ordered ZnGe0.5Si0.5N2 (P2_1, no. 4) / QSGW with the vertex / vertex-corrected QSGW band gap: 5.05 eV / minimum vertical gap E_g,dir at the vertex-corrected QSGW level: 5.05 eV
InAgGeSe4 (I-4, no. 82) / QSGW with the vertex / vertex-corrected QSGW band gap: 2.18 eV / minimum vertical gap E_g,dir at the vertex-corrected QSGW level: 2.18 eV; vs expt.: InAgGeSe4 (tetragonal): band gap = 1.58 eV
antiperovskite Ca3SnO (Pm-3m) / QSGW with the vertex / vertex-corrected QSGW band gap: 0.67 eV / minimum vertical gap E_g,dir at the vertex-corrected QSGW level: 0.67 eV
Ga4SnO8 (C2/m) / QSGW with the vertex / vertex-corrected QSGW band gap: 5.82 eV / minimum vertical gap E_g,dir at the vertex-corrected QSGW level: 5.87 eV
SnZnAg2Te3S (Cm, no. 8) / QSGW with the vertex / vertex-corrected QSGW band gap: 0.71 eV / minimum vertical gap E_g,dir at the vertex-corrected QSGW level: 0.71 eV
BeCd3S4 (I-42m, no. 121) / QSGW with the vertex / vertex-corrected QSGW band gap: 3.29 eV / minimum vertical gap E_g,dir at the vertex-corrected QSGW level: 3.29 eV
α-Al2ZnS4 / QSGW with the vertex / vertex-corrected QSGW band gap: 4.25 eV / minimum vertical gap E_g,dir at the vertex-corrected QSGW level: 4.28 eV; vs expt.: band gap = 3.5 eV (single crystal, 300 K, optical absorption edge)
Mg2BiO4 (C2/m, no. 12) / QSGW with the vertex / vertex-corrected QSGW band gap: 1.65 eV / minimum vertical gap E_g,dir at the vertex-corrected QSGW level: 2.51 eV
ordered In0.5Ga0.5N (I-42d, no. 122) / QSGW with the vertex / vertex-corrected QSGW band gap: 1.98 eV / minimum vertical gap E_g,dir at the vertex-corrected QSGW level: 1.98 eV; vs expt.: In0.5Ga0.5N (alloy, wurtzite, P63mc): band gap = 1.75 eV (film, 295 K, optical absorption)
ZnTe / QSGW with the vertex / vertex-corrected QSGW band gap: 2.78 eV / minimum vertical gap E_g,dir at the vertex-corrected QSGW level: 2.78 eV; vs expt.: band gap = 2.25 eV (sphalerite, at Γ), band gap = 2.39 eV (2 K)
Mg4Bi2O9 (P-3c1, no. 165) / QSGW with the vertex / vertex-corrected QSGW band gap: 4.41 eV / minimum vertical gap E_g,dir at the vertex-corrected QSGW level: 4.41 eV
Sc2GeTe4 (R-3m) / QSGW with the vertex / vertex-corrected QSGW band gap: 1.21 eV / minimum vertical gap E_g,dir at the vertex-corrected QSGW level: 1.56 eV
In2Zn5Te8 (I-4m2, no. 119) / QSGW with the vertex / vertex-corrected QSGW band gap: 1.85 eV / minimum vertical gap E_g,dir at the vertex-corrected QSGW level: 1.85 eV
Zn3Se2S (Cc, no. 9) / QSGW with the vertex / vertex-corrected QSGW band gap: 3.23 eV / minimum vertical gap E_g,dir at the vertex-corrected QSGW level: 3.23 eV
defect chalcopyrite ZnGa2Te4 (I-4) / QSGW with the vertex / vertex-corrected QSGW band gap: 2.00 eV / minimum vertical gap E_g,dir at the vertex-corrected QSGW level: 2.33 eV; vs expt.: band gap = 1.35 eV (defect chalcopyrite, 298 K), band gap = 1.35 eV (defect chalcopyrite, 298 K, structure uncertain)
PbZrO4 (P2/c) / QSGW with the vertex / vertex-corrected QSGW band gap: 4.23 eV / minimum vertical gap E_g,dir at the vertex-corrected QSGW level: 4.42 eV